Compound; Space group; Case; experimental value; Functional; Remark; Result
CaPtGa intermetallic; Pnma; -; -; DFT (PBEsol); -; calculated Eg 0.00 eV
TiMg2GeO6; R3; neutral F interstitial (F_i), 40-atom cell; -; AM05; -; "net μ_spin per cell 1 Bohr magnetons; highest spin moment of any atom 0.173 Bohr magnetons"
barium nitride (Ba2N); R-3m; -; volume 35.03 Å³/atom (293 K, diffraction); PET-MAD-S 1.6 (machine-learned potential); -; volume 34.2 Å3/atom
delta′-NbN (10-10); -; 12.9 Å film; -; r2SCAN+rVV10; -; specific surface energy 2.84 J/m2
SiGe; Pmma; (001) surface, 11.2 Å film, hydrogen-capped; -; HSE06@PBE; -; calculated minimum direct band gap 1.776 eV
yttrium niobium oxide (YNbO4); P2/c; -; -; DFT (PBE); -; E_f -3.21 eV/atom
B1 CaO (110); -; 10.2 Å film; -; PBE+D3(BJ); -; ionization potential 3.65 eV
CoNiSi4; P4/mmm; (101) surface, 6.2 Å film; -; DFT (PBEsol); doubtful: the k-mesh, or the interpolation on it, may be too coarse; average DOS within approximately ±0.2 eV of the Fermi level 0.222 states/eV per atom
LaYN2; P4/mmm; -; -; DFT (LDA); doubtful: it includes the strain energy of another functional's geometry; enthalpy of mixing ΔH_mix from the Fm-3m end members LaN and YN 91.75 meV/atom
SnSi4Ge2C3; Imm2; -; -; PET-OMAD-S (machine-learned potential); -; compression modulus 124 GPa
Au9HgSn2 intermetallic; C2; (100)-oriented surface, 8.8 Å film; -; DFT (PBE); -; calculated Eg 0.00 eV
orthorhombic PdS2; Pbca; -; formation enthalpy -18.7 kcal/mol (298 K); rev-vdW-DF2; -; E_f -0.39 eV/atom
ZnMg3Se3S; P4/mmm; -; -; DFT (PBEsol); doubtful; average DOS within approximately ±0.4 eV of the Fermi level 0.054 states/eV per atom
NaCl-type BaS; -; -; band gap 3.81 eV (NaCl type, single crystal, 2 K, indirect, X conduction band to Gamma valence band); PBE0; -; "calculated widest band gap in the vicinity of the Fermi level 3.896 eV; calculated energy gap between occupied and unoccupied states 3.896 eV"
gold copper antimonide (AuCuSb2); P-3m1; (10-10)-oriented surface, 3.7 Å film; -; DFT (PBEsol); -; "nearest-neighbor distance averaged over all atoms 2.623 Å; separation of the film's two opposite outermost atomic planes 1.919 Å; minimum nearest-neighbour distance 2.622 Å"
titanium tin selenide (TiSnSe4); P2/m; freestanding sheet, 1 layer; -; r2SCAN+SOC; -; calculated Eg 0.00 eV
Si2CGe; P3m1; (11-20) surface, 3.4 Å film; -; DFT (PBEsol); -; specific surface energy 0.49 J/m2
AlInCTe; R3m; -; -; DFT (PBEsol); -; "calculated widest band gap in the vicinity of the Fermi level 0.527 eV; calculated energy gap between occupied and unoccupied states 0.527 eV"
ilmenite-type NbLiO3; R-3; Li-site Na (Na_Li), 1 in 8; -; MACE-MPA-0 (machine-learned potential); -; substitutional energy 0.32 eV
ZnAl2O4 spinel; -; -; formation enthalpy -2071.1 kJ/mol (cubic, 298 K); MACE-MPA-0 (machine-learned potential); -; E_f -2.78 eV/atom
magnesium tin sulfide (Mg2SnS3); Immm; neutral missing Sn atom (v_Sn), 30-atom cell; -; DFT (r2SCAN); -; "mean outward relaxation of the nearest neighbours around the defect 0.037 Å; maximum displacement of a host atom from its unrelaxed position 0.188 Å"
β-MgCl2; -; freestanding sheet, 2 layers; -; DFT (LDA); -; CBM depth below vacuum 2.79 eV
lithium iron arsenide (LiFeAs); P4/nmm; (100)-oriented surface, 3.7 Å film; -; r2SCAN+rVV10; doubtful; vacuum work function 4.22 eV
tantalum niobium nitride (TaNbN2); C2; -; -; DFT (PBE); -; average nearest-neighbor distance around N (CN = 6) 2.239 Å
AlGaIn2As3P (010); Cm; 6.2 Å film; -; PET-MAD-S 1.6 (machine-learned potential); -; specific surface energy 0.73 J/m2
wurtzite GaAs; P63mc; (11-20) surface, 6.0 Å film; GaAs (zinc-blende, F-43m): surface energy 0.86 J/m² ((110) face); Tersoff (force field); -; specific surface energy 0.92 J/m2
Bi4Sb2STe8; C2/m; -; -; DFT (PBE); doubtful: the gap is so narrow that the bands may be inverted; direction-averaged hole mass mh (harmonic mean) 0.137 m₀
Ga3AlN4; Cm; -; Ga3AlN4 (alloy, P63mc): band gap 3.95 eV (film, 106 nm, 300 K, spectroscopic ellipsometry); DFT (r2SCAN); -; "calculated widest band gap in the vicinity of the Fermi level 2.816 eV; calculated energy gap between occupied and unoccupied states 2.816 eV"
wurtzite MgSe (11-20); P63mc; 4.2 Å film; -; DFT (PBEsol); -; CBM depth below vacuum 3.33 eV
L11 PdPt; R-3m; Pt-site Pb (Pb_Pt), 1 in 16; -; DFT (PBE); -; "cell length a 2.807 Å; unit-cell parameter c 13.75 Å; average nearest-neighbor distance at the 12-coordinate dopant site 2.845 Å; change in average atomic volume 1.564 %"
rocksalt BiLu (001); Fm-3m; 15.3 Å film; -; vdW-DF-cx; -; average DOS within approximately ±0.2 eV of the Fermi level 0.147 states/eV per atom
PtTiSTe3; Pm; freestanding sheet, 1 layer; -; DFT (LDA); -; average DOS within approximately ±0.2 eV of the Fermi level 0.282 states/eV per atom